Calculations on ordered PbSe0.5S0.5 (P4/mmm) (-0.75% biaxial strain in the (001) plane) with TPSS yield a volume per atom of 28 Å3/atom.

With GGA-PBEsol, we obtain for HfScIr2 (P42/mmc) (+3.6% uniaxial strain along [100]) a volume per atom of 17 Å3/atom.

With r²SCAN+D3(BJ), we obtain for KOsOCl4 (C2/m) (-0.8% uniaxial strain along [010]) a first-shell O bond distance (max.) of 1.838 angstrom and an average lateral strain of 0.258 %.

Calculations on K2Li2RhO4 (C2/m) with r²SCAN yield a theoretical Eg of 0.0 eV.

With rev-vdW-DF2, we obtain for Ge3S2Te4 (P3m1) (at 4 GPa) a density of electronic states g(E) within roughly 0.2 eV on either side of the Fermi level of 0.596 states/eV per atom.

As measured, unstrained Ba3In2O6 (I4/mmm) has a volume of 17.33 Å³/atom (diffraction). Calculations on Ba3In2O6 (I4/mmm) (-2.4% biaxial strain in the (001) plane) with r²SCAN yield a volume per atom of 17 Å3/atom.

With SG4, we obtain for Cs2TaOBr5 (I4mm) (at 1.5 GPa) a theoretical Eg of 1.8 eV.

Calculations on Rb3NbO4 (I-42m) (+4.5% biaxial strain in the (100) plane) with r²SCAN (remark: doubtful) yield a directional harmonic mean hole mass ⟨1/mh*⟩⁻¹ of 4.117 m₀.

With r²SCAN, we obtain for Ta2Nb2CrN5 (P-6m2) a theoretical density of 10.70 g/cm³, an average distance from each atom to its closest neighbor of 2.186 angstrom, a cell parameter a of 2.922 angstrom, a c-axis length of 14.06 angstrom and a ⟨d⟩ from the Cr site to its 6 NNs of 2.121 angstrom.

Calculations on KV2S2O (P4/mmm) (+0.8% biaxial strain in the (001) plane) with HSE yield a volume per atom of 19 Å3/atom.

Calculations on B8 BeSe (at 4 GPa) with PET-OMat-S+D3(BJ) (machine-learned potential) yield a volume per atom of 14 Å3/atom.

Experiment gives C3H3BrO2 (Cmc21) at ambient pressure a volume of 12.01 Å³/atom (100 K, diffraction). With PBEsol+D4, we obtain for C3H3BrO2 (Cmc21) (at 1 GPa) a volume per atom of 11 Å3/atom.

Calculations on CuInGa4Se8 (P-42m) with PBEsol0 yield a theoretical Eg of 1.9 eV.

Calculations on ordered MoReS3.5Se0.5 (P3m1) (at 1 GPa) with HSE06+D3(BJ) yield a theoretical Eg of 0.0 eV.

Calculations on PtNb2S6 (P1) with BEEF-vdW (remark: doubtful: it includes the strain energy of another functional's geometry) yield an enthalpy of formation of -0.8 eV atom⁻¹.

With HSE, we obtain for PbGe3C2 (P3m1) (-0.75% biaxial strain in the (11-20) plane) a density of electronic states g(E) within roughly 0.2 eV on either side of the Fermi level of 0.084 states/eV per atom.

Calculations on Mg2Sn3ZnO6 (Pm) with r²SCAN+rVV10 yield an enthalpy of formation of -1.8 eV atom⁻¹.

With r²SCAN+rVV10, we obtain for C15 ScNi2 a density of electronic states g(E) within roughly 0.2 eV on either side of the Fermi level of 0.676 states/eV per atom.

With r²SCAN+rVV10, we obtain for OsIn3 (P42/mnm) a volume per atom of 22 Å3/atom.

With r²SCAN+D3(BJ), we obtain for ordered In0.5Al0.5P0.5As0.5 (Pmm2) (-1.5% uniaxial strain along [001]) a theoretical Eg of 1.5 eV.

With SCAN+rVV10, we obtain for VS (Pnma) (+1.6% uniaxial strain along [100], other dimensions held) a theoretical Eg of 0.0 eV.

With rVV10, we obtain for CO2-III (at 6 GPa) a conduction-band effective mass of 1.21 m₀.

With LDA, we obtain for Sn5C4O (R-3m) a density of electronic states g(E) within roughly 0.2 eV on either side of the Fermi level of 0.192 states/eV per atom.

With r²SCAN, we obtain for YbFeIn2 (Cmcm) a theoretical density of 8.687 g/cm³, an average distance from each atom to its closest neighbor of 2.810 angstrom, a cell parameter a of 4.327 angstrom, a lattice constant b of 10.77 angstrom, a c-axis length of 7.522 angstrom and a ⟨d⟩ from the Fe site to its 9 NNs of 2.882 angstrom.

As measured, C4H12Cl2CoN20 (P4nc) has a volume of 10.23 Å³/atom (153 K, diffraction). With r²SCAN, we obtain for C4H12Cl2CoN20 (P4nc) a volume per atom of 10 Å3/atom.

With rVV10, we obtain for C2ZnN2Te2 (C2/m) (at 0.5 GPa) a theoretical Eg^dir of 1.230 eV.

With LDA, we obtain for SrTaO3 (I4/mcm) a density of electronic states g(E) within roughly 0.2 eV on either side of the Fermi level of 0.244 states/eV per atom.

With MACE-MPA-0 (machine-learned potential), we obtain for LaTlTe2 (R-3m) a lowest optical-branch frequency at the BZ center (negative for an imaginary mode) of 33.80 cm^-1.

With GGA-PBEsol, we obtain for ordered Y3Ru2Zn0.5Cd0.5 (P4/mmm) (-2.25% uniaxial strain along [001]) a volume per atom of 20 Å3/atom.

With TASK, we obtain for SrO2 (Pnma) (+1.6% biaxial strain in the (001) plane) an optical absorption threshold at 10 per micron of 7.647 eV, an optical reflectance for 589 nm light of 5.080 %, a refractive index at 589 nm of 1.582, an imaginary part of the refractive index at 589 nm of 0.000, a refractive index at 193 nm of 1.699 and an imaginary part of the refractive index at 193 nm of 0.027.

With PBEsol+DMFT, we obtain for V8FeCoZn2 (I4/mmm) a highest long-lived on-site d-electron moment in the paramagnetic (PM) phase of 0.457 μB, a largest instantaneous d-electron local moment of 2.001 μB and an effective mass enhancement of 1.460.

Calculations on In3B3PSb5 (Pmm2) with GGA-PBEsol yield an optical reflectance for 589 nm light of 72.75 %, a refractive index at 589 nm of 3.167, an imaginary part of the refractive index at 589 nm of 5.396 and an imaginary part of the refractive index at 193 nm of 2.325.